compound  space group  system  method  remark  result  experimental value
Na2AgPS4  I-4  -  PET-MAD-S 1.6 (machine-learned potential)  -  bulk elastic modulus 34 GPa  -
Sb2O3  P21/m  at 2 GPa  r2SCAN+D3(BJ)  -  average volume per atom 16.2 Å3/atom  Sb2O3 (Fd-3m) at ambient pressure: volume = 17.34 Å³/atom (diffraction)
PtPd₂Al  #69  +2% axial strain in the [100] direction  DFT (r2SCAN)  -  a-axis lattice constant 7.715 Å; lattice parameter b 7.637 Å; unit-cell edge length c 7.978 Å; theoretical density 12.29 g cm⁻³; average nearest-neighbour interatomic distance 2.564 Å; shortest Pd–X distance (X in the first shell) 2.521 Å  -
Sc₅Sn₄  #12  -  DFT (r2SCAN)  -  theoretical density 5.620 g cm⁻³; average nearest-neighbour interatomic distance 2.963 Å; a-axis lattice constant 11.04 Å; lattice parameter b 4.343 Å; unit-cell edge length c 9.720 Å; lattice parameter β (conventional cell) 117.5 degrees  -
Sr₃Mo₂Se₇  #139  -  GAM  -  magnetization M 0.34 Bohr magnetons per atom  -
LiCN  Pmmn  -  DFT (LDA)  -  formation energy per atom -0.22 eV per atom  LiCN (Pnma): formation enthalpy = -121 kJ/mol, or -0.418 eV/atom
TaCoSi  F-43m  -  mBEEF  -  average volume per atom 14.2 Å3/atom  -
C14H12Ag2F6N4O4  P-1  -  HSE06+D3(BJ)  -  average volume per atom 10.6 Å3/atom  volume = 10.90 Å³/atom (293 K, diffraction)
NaLiZnTe₂  #156  -  DFT (r2SCAN)  -  harmonic mean of the directional hole effective masses 0.461 m_0  -
stannite Cu₂ZnSiTe₄  -  (001) in-plane biaxial strain of +0.8%  M06-HF  -  calculated lowest direct band-gap energy E_dir 5.976 eV  unstrained Cu2ZnSiTe4 (stannite, I-42m): band gap = 1.47 eV (300 K, direct)
CoSbS₃  #12  -  r2SCAN+rVV10  -  formation energy per atom -0.30 eV per atom  -
CO₂ phase I  -  pressure: 2 GPa  DFT (PBEsol)  -  electron effective mass m* 0.75 m_0  -
Ti₄CdSb  #187  -  SevenNet-l3i5 (machine-learned potential)  -  formation energy per atom -0.27 eV per atom  -
LiAlSe2  I4/mcm  -  PBEsol+D3(BJ)  -  calculated lowest direct band-gap energy E_dir 2.722 eV  LiAlSe2 (Pna21): band gap = 3.6 eV (powder, optical band gap)
AgSbTe₂  #38  in the unit cell of AuSbTe₂  DFT (LDA)  -  calculated E_gap 0.00 eV  unstrained AgSbTe2 (alloy, Fm-3m): band gap = 0.3 eV (optical reflectance)
VFeNi₄  #65  in the unit cell of VFePd₄  DFT (LDA)  doubtful  calculated E_gap 0.00 eV  -